Computed values

When AgCuGeS3 (Cm) (under biaxial strain of -0.75% in the (001) plane) is calculated with PBEsol, the maximum first-shell Ag–neighbour separation r_max is 2.500 Å and the strain component in the direction normal to (001) is 0.891 %.
We ran PBEsol on Co3Ga2In2 (R-3m) (+1.5% biaxial strain in the (10-10) plane) and found that its mean atomic volume is 14.9 A^3/atom.
We ran GAM on WBi2O6 (Aea2) and found that its harmonic average of the effective mass of holes over crystal directions is 3.959 mₑ.
We ran PBEsol+DMFT on Co10MoTa (R-3) and found that its largest paramagnetic-state d-shell local moment at long times is 0.421 μ_B, its highest instantaneous on-site magnetic moment of the d electrons is 1.761 μ_B and its QP mass enhancement is 1.644.
When Nb3Se (Pm-3n) is calculated with MS-B86bl, the mean atomic volume is 16.8 A^3/atom.
When C22H2F10O2Se3 (P-1) is calculated with SevenNet-l3i5+D3(BJ) (machine-learned potential), the mean atomic volume is 13.5 A^3/atom.
When NaCl3 (R-3m) is calculated with vdW-DF-cx, the E_form is -1.17 eV per atom.
We ran HSE06 on IrYP (P-6m2) and found that its N(E) within ~0.2 eV of EF is 0.450 states/eV per atom and its mean Fermi velocity ⟨vF⟩ is 6.652 10⁵ m/s.
When MoP2 (Cmc2_1) (+0.75% [100] uniaxial strain) is calculated with r2SCAN, the mean atomic volume is 14.8 A^3/atom.
We ran PET-OMat-S (machine-learned potential) on Ni3PdIr3Fe7 (P4mm) and found that its mean atomic volume is 12.3 A^3/atom.
We ran r²SCAN+D3(BJ) on C4H9PO4S (Pc) (+3% [001] uniaxial strain) and found that its mean atomic volume is 10.7 A^3/atom.
When Zr3KO6 (Cm) is calculated with SevenNet-l3i5 (machine-learned potential), the E_form is -2.88 eV per atom.
When AuAg3S6 (P1) is calculated with r2SCAN, the mean atomic volume is 20.9 A^3/atom.
We ran DD-PBE0 on γ-nitrogen (N) and found that its calculated direct gap Eg,dir is 14.60 eV. In experiments on N2 (Pa-3), the optical gap is 8.5 eV (film, 6 K, VUV absorption).
We ran r2SCAN on V4Ti3Nb2 (P-3m1) and found that its calculated density is 6.306 g cm⁻³, its avg. NN distance rNN is 2.379 Å, its unit cell dimension a is 4.659 Å, its lattice constant c is 7.469 Å and its V-site bond length averaged over the 8 nearest neighbours is 2.718 Å.
We ran r2SCAN on BeCaO2 (I-42d) (+1% biaxial strain in the (001) plane) and found that its median energy of optical transitions is 10.07 eV, its E_strained − E_unstrained is 1.568 meV/atom and its mean biaxial stress (tension positive) is 2.652 GPa.
When half-Heusler PtTiGe (F-43m) is calculated with MS2, the mean atomic volume is 17.4 A^3/atom.
We ran PBEsol on Ru4La2GeSb3 (P-4m2) and found that its compression modulus is 140 GPa.
We ran HSE06 on HfZrSi4C6 (Cm) and found that its strong-absorption onset (α = 10 μm⁻¹) is 2.923 eV, its reflectivity at 589 nm is 29.39 %, its refractive index n (λ = 589 nm) is 3.367, its k at 589 nm is 0.032, its refractive index n (λ = 193 nm) is 2.100 and its k at 193 nm is 1.754.
We ran r2SCAN on Ag2EuGeSi (I4mm) and found that its magnetization M is 1.36 μB per atom.
When TlMg5Ag4 (P4/mmm) (under biaxial strain of +3% in the (001) plane) is calculated with r2SCAN, the N(E) within ~0.2 eV of EF is 0.307 states/eV per atom and the mean biaxial stress (tension positive) is 1.585 GPa.
We ran HSE06 on RhK2CsO2 (I4/mmm) (under biaxial strain of +2% in the (001) plane) and found that its calculated band gap is 2.69 eV.
When Ni6CrW (Pmm2) (-2% [010] uniaxial strain) is calculated with r2SCAN, the N(E) within ~0.4 eV of EF is 0.820 states/eV per atom and the max. atomic spin moment ms is 2.567 μ_B.
When Cd3Al3Rh4Ir2 (Pmmm) is calculated with r2SCAN, the E_form is -0.61 eV per atom.